Simulation summary

1. MnIr₂Al₃ (P4/mmm), -2.4% biaxial strain in the (110) plane: r2SCAN (remark: doubtful) energy difference ΔE with respect to the unstrained lattice 17.29 meV per atom, avg. in-plane stress (+ = tension) -8.692 GPa
2. HfCoPdIn (P-43m): PBEsol (remark: doubtful) net magnetic moment μ 0.19 μB/atom
3. Ag₂TiF₆ (P3̄1m): rMS-RPBEl formation energy -2.19 eV/atom
4. ordered InTe₀.₅Se₀.₅ (P3m1), P3m1 order with 0% unlike pairs: rev-vdW-DF2 V/N 32.9 Å^3/atom
5. SrRuO₃ (Imma): r2SCAN V/N 12.2 Å^3/atom [lab value: SrRuO3 (Pnma): volume 12.08 Å³/atom (diffraction)]
6. C6H18N8O6Se2 (P-1): OFR2 (remark: doubtful) hole effective mass (harmonic mean over directions) 8.348 mₑ
7. Nb₅Si₃ (I4/mcm), at 12 GPa: r2SCAN lattice parameter along the a axis 6.476 Å, unit cell dimension c 11.66 Å, density 7.455 g/cm3, mean distance to the closest neighbouring atom 2.524 Å, minimum distance from Nb to its nearest neighbors 2.545 Å, distance from Nb to its farthest first-shell neighbor 3.184 Å [lab value: Nb5Si3 (I4/mcm) at ambient pressure: density 7.16 g/cm³; Nb5Si3 (α, tetragonal, Cr5B3 type, I4/mcm) at ambient pressure: a = 6.57, c = 11.884 Å]
8. C₄H₉Cl₂F₃O₃PSeSb (P2₁/c): r2SCAN+D3(BJ) formation energy -0.66 eV/atom
9. Co₄Pd₃Ni₃ (P3m1), +2% uniaxial strain along [11-20]: BEEF-vdW near-Fermi-level density of states (DOS, window half-width ≈ 0.2 eV) 1.164 states/eV per atom, near-EF spin polarization -71.90 %, highest spin magnetic moment among all atomic sites 1.854 μ_B
10. NbMoW₅ (Cm), -3% biaxial strain in the (001) plane: MACE-MPA-0 (machine-learned potential) energy difference ΔE with respect to the unstrained lattice 47.25 meV per atom, avg. in-plane stress (+ = tension) -15.95 GPa
11. URuSn₅ (P4/mmm): PBEsol net magnetic moment μ 0.34 μB/atom
12. Ge₄SSe₂Te (P4/mmm): PBEsol formation energy -0.18 eV/atom